First-principles data

Formula  Space group  Case  Method  Calculated band gap [eV]  experiment
CsCdClI₂  Pmmm, #47  (010)-plane biaxial strain: -0.5%  HSE06@PBE  2.50  -
ZnGePAs  I2₁2₁2₁, #24  under uniaxial strain of +2% in the [010] direction, other dimensions fixed  PBE+D3(BJ)  0.41  -
BaSr₂P₂O₈  R3̄m, #166  (0001)-plane biaxial strain: +1.5%  HSE06@PBE  6.91  -
Cs₂MnS₂  Ibam, #72  -  r2SCANh  2.94  -
MgCdZn2O4  Amm2  +1.2% biaxial strain in the (001) plane  HSE06@PBE  2.23  -
ordered HgS₀.₆Se₀.₄  R3m, #160  (0001)-plane biaxial strain: +1%  SCAN  0.00  -
Ge₂BiSb₃Te₈  -  atomically thin sheet, strained +2.25% along both in-plane axes  GLLB-SC  0.38  -
Ta2O5  Cmmm  +1% biaxial strain in the (001) plane  GW (G₀W₀@PBE)  3.37  unstrained Ta2O5 (phase not stated): band gap 4.2 eV (300 K)
layered hexagonal AlN  -  input structure in space group P63/mmc  HSE06@PBE  4.52  AlN (phase not stated): band gap 6.2 eV (298 K, second group's measurement, ±0.1 eV, optical absorption)
Pb₆SeTe₅  C2/m, #12  (100)-plane biaxial strain: +1.2%  HSE06@PBE  0.97  -
In2Ga2P3Sb  Amm2  -1.6% uniaxial strain along [100]  GGA-PBE  0.00  -
GaPO₄  C222₁, #20  uniaxial strain ε = +0.8% along [010]  GGA-PBEsol  4.55  unstrained GaPO4 (P3121): band gap 7.1 eV
HfSiO₄  Cmc2₁, #36  -  r2SCAN0  7.40  HfSiO4 (amorphous): band gap 6.0 eV
AlCl₃  Pm3̄m, #221  -  r2SCAN meta-GGA  1.39  -
InAl₅P₂As₄  Pmm2, #25  -  GW (G₀W₀@PBE)  1.84  -
YCo₃B₂  P6/mmm, #191  -  LAK  0.00  band gap 0 eV (a metal, no gap)